Simulation summary

| Compound | Space group | System | Method | Remark | Result | measured |
|---|---|---|---|---|---|---|
| fcc ruthenium metal | - | - | PBEsol | - | atomic volume 13 Å^3/atom | Ru (P63/mmc): volume = 13.57 Å³/atom (diffraction) |
| chromium silicon telluride | R3̄, rhombohedral | point defect Crᵢ (q = 0), 30-atom cell, μi = μi(pure element) | rVV10 | - | defect formation enthalpy ΔHf 1.6 eV | - |
| W2MoS4Se2 | - | sheet | AM05 | - | electron affinity (EA) 4.0 eV | - |
| Hf3TiS8 | P-3m1 | sheet, 1 layer | r2SCAN | - | theoretical Eg 1.0 eV | - |
| MnP-type palladium monogermanide | Pnma, orthorhombic | (001) facet, 6.3 Å thin film | PBE | - | DOS within ~0.2 eV of EF 0.519 states/eV per atom | - |
| NbWSi₄ | - | (010) film, ~12 Å thick ({001} of the parent tetragonal lattice) | PBE | - | DOS within ~0.2 eV of EF 0.449 states/eV per atom | - |
| rock-salt zinc(II) oxide | - | (001) facet, 6.4 Å thin film | PBE+D3(BJ) | - | electron affinity (EA) 4.4 eV | ZnO (wurtzite, P63mc): electron affinity = 4.57 eV (298 K) |
| Pb5S4Se | I4/mmm | (110) surface, 8.8 Å film | LDA | - | ionisation energy 4.6 eV | - |
| Ti₂CuAl | Cmmm, orthorhombic | - | optB88-vdW | - | ΔEf -0.2 eV per atom | - |
| GaAl₂N₃ | Cmc2₁, orthorhombic | point defect S_N (next to 2 Al and 2 Ga), substituted fraction x = 1/18 | SCAN | - | theoretical largest Eg near the Fermi energy 3.593 eV; theoretical electronic gap between occupied and empty levels 0.000 eV | GaAl2N3 (alloy, P63mc): band gap = 4.87 eV (film, optical transmittance and reflectance) |
| ordered GaTe₀.₅Se₀.₅ | R3m, rhombohedral | - | r2SCAN+D3(BJ) | - | lattice constant a 3.921 Å; lattice parameter c 24.70 Å; density ρ 5.241 g cm⁻³; mean NN distance 2.496 Å; mean interlayer spacing ⟨d⟩ 8.233 Å | - |
| CuInSSe | P3m1, trigonal | - | PBEsol | - | DOS within ~0.4 eV of EF 0.192 states/eV per atom | - |
| TaFeP | Pnma, orthorhombic | (010) facet, 7.1 Å thin film | PBEsol | doubtful: it includes the strain energy of another functional's geometry | specific surface energy 3.3 J m-2 | - |
| FeCoB₂ | Pmn2₁, orthorhombic | (100) facet, 6.0 Å thin film | PBEsol | - | specific surface energy 3.4 J m-2 | - |
| digold trioxide | Fdd2, orthorhombic | (010) facet, 6.4 Å thin film | PBE | - | electron affinity (EA) 6.4 eV | - |
| HfSnO4 | Pnc2 | (010) surface, 9.8 Å film | vdW-DF-C09 | - | ionisation energy 7.6 eV | - |
| ordered Mg₀.₅Cd₀.₅Te | R3m, rhombohedral | (112̄0) facet, 7.0 Å thin film | PBE+D3 | - | ionisation energy 5.5 eV | - |
| Ge₂SiN₄ | R3m, rhombohedral | - | PBEsol | - | theoretical largest Eg near the Fermi energy 1.905 eV; theoretical electronic gap between occupied and empty levels 1.905 eV | - |
| chalcopyrite magnesium silicon arsenide | - | point defect Si_As (q = 0), 32-site supercell | PBEsol | - | mean outward relaxation of the nearest neighbours around the defect -0.003 Å; largest displacement magnitude among host-lattice atoms 0.129 Å | - |
| ordered Cd₀.₅Zn₀.₅Se₀.₅Te₀.₅ | R3m, rhombohedral | (112̄0) facet, 8.6 Å thin film | rev-vdW-DF2+U | - | ionisation energy 5.7 eV | - |
| InGa₂Al₃P₆ | Cm, monoclinic | - | PBEsol | - | lattice constant a 12.95 Å; lattice parameter b 3.905 Å; lattice parameter c 11.06 Å | - |
| tin(IV) selenide | - | point defect Se_Sn (q = 0) in a sheet, 36-site supercell | PBE | - | out-of-plane distance between the outermost atoms 3.191 Å; mean outward relaxation of the nearest neighbours around the defect -0.040 Å; largest displacement magnitude among host-lattice atoms 0.042 Å | - |
| YCo₂Ge₂ | I4/mmm, tetragonal | - | optB86b-vdW | - | DOS within ~0.4 eV of EF 0.671 states/eV per atom | - |
| PbSi2Ge2C5 | R3m | - | GFN1-xTB (tight binding) | - | atomic volume 13 Å^3/atom | - |